DFT results

LiSrP in P63/mmc; DFT-HSE06; volume: 22.1 Å³ per atom
Na2LiMoF6 in P2_1/c; r2SCAN+U; volume: 11.8 Å³ per atom
CsLaAuSb in R3m; r2SCAN+rVV10; formation energy: -0.70 eV per atom
Ni6Cd2B in Fm-3m; DFT-PBE; magnetic moment: 0.00 μB per atom
TiTe3 in Cmcm; rev-vdW-DF2; formation energy: -0.46 eV per atom
VTeS in C2/m; DFT-r2SCAN; formation energy: -0.79 eV per atom
Ti2FeCu2 in I4/mmm; DFT-r2SCAN; largest atomic moment: 1.73 μB; magnetisation: 0.04 T; size of the spin polarisation at Fermi level: 8 %; lead of parallel spins over the best other order: 1 meV per magnetic atom
Li2Be9H20 in I-4; DFT-r2SCAN; volume: 8.2 Å³ per atom
SrMn2O4 in C2221, double counting: following, kelvin: 600; PBEsol+DMFT at 600 K, paramagnetic; paramagnet's gap by DMFT: 1.9 eV; paramagnet's largest lasting local moment along one axis by DMFT: 3.9 μB; largest instantaneous local moment along one axis by DMFT: 3.98 μB
GdNi3B2 in P6/mmm; DFT-r2SCAN; volume: 11.1 Å³ per atom
Ag2ZnSiO4 in Pc; DFT-r2SCAN; shear modulus: 18 GPa; Young's modulus: 52 GPa
CsBa2InPa2O9 in P-3m1; DFT-HSE06; calculated band gap: 5.08 eV
SrCaLaI7 in C2/m; the learned potential PET-MAD, at its own relaxed structure and not DFT's; volume in a learned potential, at its own relaxed structure: 70.56 Å³ per atom; formation energy in a learned potential, at its own relaxed structures: -1.800 eV per atom; energy above rivals in a learned potential, at its own relaxed structures: 56 meV per atom
UNbO4(OH)2 in P2_1/c; DFT-HSE06; calculated least direct gap: 3.28 eV
Li3CoMnO5 in C2/m; DFT-r2SCAN; formation energy: -2.04 eV per atom
CuWO3F2 in P2_1/m; DFT-r2SCAN; magnetic moment: 0.00 μB per atom
Y3Pd4Si4 in Immm, compare: mixture; DFT (LDA); calculated band gap in LDA: 0.00 eV
AgAsSe2 in R3m; r2SCAN+rVV10; formation energy: -0.04 eV per atom; vs experimental value: AgAsSe2 (phase not stated): formation enthalpy -54.4 kJ/mol (298 K, EMF)
Cs3Fe2Ti2O8 in P-4; DFT-PBE; largest atomic moment: 3.32 μB; magnetisation: 0.00 T; size of the spin polarisation at Fermi level: 0.0 %; lead of parallel spins over the best other order: -4 meV per magnetic atom
Ba5Ga5Sn in P-6m2; DFT-r2SCAN; density: 5.55 g/cm³; energy above competing phases: 10 meV/atom; cohesive energy: 3.12 eV/atom; states at Fermi level: 0.45 per eV per atom
AgCuS in P4/nmm; DFT-r2SCAN; volume: 15.9 Å³ per atom; vs experimental value: AgCuS (Pmc21): volume 17.58 Å³/atom (13 K, diffraction)
HeK2SiF6 in Fm-3m; r2SCAN+rVV10; magnetic moment: 0.00 μB per atom
RbZnSb in P63/mmc; r2SCAN+rVV10; energy given off on taking up O2: 5.99 eV per molecule; mass that the first step takes up as O2: 5.9 %
CoTcCl6 in C2/c; r2SCAN+U; volume: 24.9 Å³ per atom
Li3MgNi4O8 in R-3m, metal: Li; DFT-r2SCAN; reduction limit against Li: 2.20 V; capacity for Li of the first step of reduction: 110 mAh/g; oxidation limit against Li: 3.01 V; capacity for Li of the first step of oxidation: 53 mAh/g
Cs2CrBr4 in P4/mmm; r2SCAN+U; formation energy: -1.59 eV per atom
BaAlGe in I4_1md; DFT-r2SCAN; formation energy: -0.48 eV per atom
Y(CO3)F in P-62c; PBE0; calculated least direct gap: 7.49 eV; density: 4.44 g/cm³; energy above competing phases: 1 meV/atom
Na2Fe11O17 in R-3m; r2SCAN+U; volume: 11.9 Å³ per atom
TlYZrS6 in Pmmm; r2SCAN+rVV10; magnetic moment: 0.00 μB per atom
Mn12Ge4N3 in P4/m; DFT-r2SCAN; formation energy: -0.34 eV per atom
MnFe2TcO6 in Pc; r2SCAN+U; largest atomic moment: 4.02 μB